Calculated properties

crystal; space group; system; theory; volume per atom [Å3/atom]; experimental value
AuCl3; P21/c; -; PET-MAD-S 1.6+D3(BJ) (machine-learned potential); 25.6; volume 26.81 Å³/atom (diffraction)
C₆H₆BFO₂; P2₁/c; (010) biaxial strain, ε = +1%; rVV10; 9.5; unstrained C6H6BFO2 (P21/c): volume 9.74 Å³/atom (100 K, diffraction)
C₁₂H₇NO₃; P1̄; under 3 GPa pressure; rVV10; 8.5; C12H7NO3 (P-1) at ambient pressure: volume 10.20 Å³/atom (293 K, diffraction)
Ga₂Si₂O₇; C2/m; uniaxial strain ε = -3.6% along [001]; r2SCAN; 10.3; -
Hf₂Ir₃Ni₃; Pmmm; (010) biaxial strain, ε = -0.75%; r2SCAN; 14.0; -
Cu₂SnTe₃; Cmc2₁; (001) biaxial strain, ε = -2%; MACE-MPA-0 (machine-learned potential); 28.8; -
K₂Se₅; C2/m; -; r2SCAN; 29.2; -
BaRh₃Cu₂; P6/mmm; -; MACE-MPA-0 (machine-learned potential); 18.2; -
C49 ZrSi₂; -; (010) biaxial strain, ε = -1%; PET-MAD-S 1.6 (machine-learned potential); 16.5; unstrained ZrSi2 (Cmcm): volume 16.71 Å³/atom (diffraction)
Mg2WN3; C2/c; -; r2SCAN; 11.8; -
Zr₂VCo₂Cu; P1̄; -; PET-OMat-S (machine-learned potential); 14.7; -
Pb₄Sn₃S₇; Imm2; uniaxial strain ε = -3% along [100]; HSE06; 25.4; -
TiCuPt3Al; Amm2; -; PBEsol; 14.4; -
Cs2SrSnGeTe4; Cm; -; r2SCAN; 40.2; -
Sn4GeTe5; I4; +2% biaxial strain in the (001) plane; PBEsol; 31.2; -
C54 TiGe2; Fddd; +2% uniaxial strain along [100]; r2SCAN+rVV10; 15.9; unstrained TiGe2 (Fddd): volume 15.97 Å³/atom (diffraction)